Within HSE06, In3BPSb3 [R3m] (on the lattice of In3BAsSb3) is found to have a calculated band gap of 0.00 eV.
Pb2CdS2Se [P3m1] was studied in HSE12, where its calculated direct gap Eg,dir equals 1.350 eV and its hole eff. mass (directional harmonic avg.) equals 0.405 m0.
Ca6MgCd3Ga2 [I4mm] was studied in LDA, where its electronic DOS in a window of about ±0.4 eV centered on the Fermi energy equals 0.599 states/eV per atom.
Within LDA, Co2Al3 [P-3m1] is found to have an electronic DOS in a window of about ±0.2 eV centered on the Fermi energy of 0.779 states/eV per atom, an isotropic shear modulus μ (Hill approximation) of 88.56 GPa, a VRH Young's modulus of 223.4 GPa, a second-order elastic constant C11 of 269.2 GPa, a second-order elastic constant C12 of 111.7 GPa and a second-order elastic constant C13 of 79.70 GPa.
Nb2TiSiC4 [P3m1] (+2.4% uniaxial strain along [11-20], other dimensions held) was studied in HSE06, where its electronic DOS in a window of about ±0.2 eV centered on the Fermi energy equals 0.318 states/eV per atom, its energy relative to the unstrained structure equals 6.931 meV/atom and its axial stress under uniaxial loading (tensile positive) equals 7.022 GPa.
In experiments on unstrained ScCuO2 (3-layer polytype, R-3m), the optical gap is 3.88 eV (powder, UV-vis absorption spectra). Within HSE06, delafossite ScCuO2 [R-3m] (-3.6% uniaxial strain along [0001]) is found to have a calculated direct gap Eg,dir of 3.659 eV.
Within rVV10, TiAsPO6F2 [P3m1] is found to have a highest Γ-point phonon frequency of the simulation cell of 1050 cm-1.
When EuCuSF (P4/nmm) is measured, the volume is 16.85 Å³/atom (diffraction). Within r2SCAN, EuCuSF [P4/nmm] is found to have a volume of 16.3 Å3/atom.
K2Mg2SbBi [P4mm] was studied in RS-DDH, where its calculated band gap equals 1.44 eV.
NbPd2 [Immm] was studied in HSE06, where its electronic DOS in a window of about ±0.2 eV centered on the Fermi energy equals 0.482 states/eV per atom and its average Fermi velocity equals 6.765 10⁵ m/s.
SrCu4P2 [R-3m] was studied in PBEsol, where its softest optical mode frequency at q = 0 (negative if unstable) equals 83.91 cm-1.
Within PBEsol, LiSn2I5 [C2] (+2% uniaxial strain along [100]) is found to have an energy relative to the unstrained structure of 0.785 meV/atom and an axial stress under uniaxial loading (tensile positive) of 0.325 GPa.
ordered Rb0.5Li0.5Br [Immm] (at 6 GPa) was studied in r2SCAN, where its softest optical mode frequency at q = 0 (negative if unstable) equals 55.70 cm-1, its one-third of the trace of the high-frequency dielectric tensor equals 2.919 and its directionally averaged long-wavelength refractive index equals 1.709.
Within r2SCAN, LaY3Co4 [Imm2] is found to have a magnetization M of 0.29 μ_B/atom.
Be3CdTe4 [P-43m] was studied in PET-OMAD-S (machine-learned potential), where its volume equals 25.0 Å3/atom.
Li2SiSe3 [Imm2] was studied in PBEsol (remark: doubtful), where its static k value equals 7.8.
Hf4InGaC2 [P-6m2] was studied in SevenNet-0 (machine-learned potential), where its isotropic shear modulus μ (Hill approximation) equals 48.84 GPa, its VRH Young's modulus equals 129.4 GPa, its second-order elastic constant C11 equals 197.8 GPa, its second-order elastic constant C12 equals 84.06 GPa, its second-order elastic constant C13 equals 92.39 GPa and its second-order elastic constant C33 equals 173.3 GPa.
Cs2LaBiS4 [P2/m] was studied in vdW-DF-cx, where its hole eff. mass (directional harmonic avg.) equals 0.560 m0.
Rb4OBrI [I4mm] was studied in r2SCAN+D3(BJ)-ATM, where its softest optical mode frequency at q = 0 (negative if unstable) equals 30.73 cm-1.
Within HSE06, Rh3PtGa2 [P-3m1] is found to have a volume of 13.9 Å3/atom.
Within SCAN, AlBAsSb [Pmm2] is found to have an electronic DOS in a window of about ±0.2 eV centered on the Fermi energy of 0.037 states/eV per atom.
ordered Zr0.5Ti0.5S2 [P-1] was studied in PBEsol, where its volume equals 18.5 Å3/atom.
Zn6SeTe5 [R3] was studied in DD-PBE0, where its calculated band gap equals 1.89 eV.
Experiment gives Cu2O (Pn-3m) a band gap of 2.17 eV (yellow exciton series). cuprite dicopper oxide was studied in HSE06, where its calculated band gap equals 1.96 eV.
B3As2Sb [I-4m2] (+2.25% shear strain between [001] and [110]) was studied in HSE03, where its calculated direct gap Eg,dir equals 1.331 eV.
NaLa2TaS4O2 [P1] was studied in PBEsol, where its θD from the mean sound velocity equals 238.6 K.
ScNi2In [Immm] was studied in HSE06, where its volume equals 15.1 Å3/atom.
Within PBEsol, LaCu2InO4 [P-3m1] is found to have a hole eff. mass (directional harmonic avg.) of 1.892 m0, an isotropic shear modulus μ (Hill approximation) of 23.17 GPa, a VRH Young's modulus of 65.05 GPa, a second-order elastic constant C11 of 141.8 GPa and a second-order elastic constant C12 of 77.94 GPa.
CsGaSbH [P3m1] was studied in r2SCAN, where its electron band mass equals 0.07 m0.
Within PBEsol, ordered Mg0.8Zn0.2O [Immm] (remark: without LO-TO splitting) is found to have a highest phonon wavenumber at q = 0 (without LO–TO splitting) of 609 cm-1.
Experimentally, ScRu (Pm-3m) has a volume of 16.43 Å³/atom (diffraction). Within r2SCAN, CsCl-type ScRu is found to have a volume of 16.3 Å3/atom.
Within r2SCAN, Ca2FeO3 [Immm] (remark: doubtful) is found to have an E_form of -2.56 eV atom⁻¹.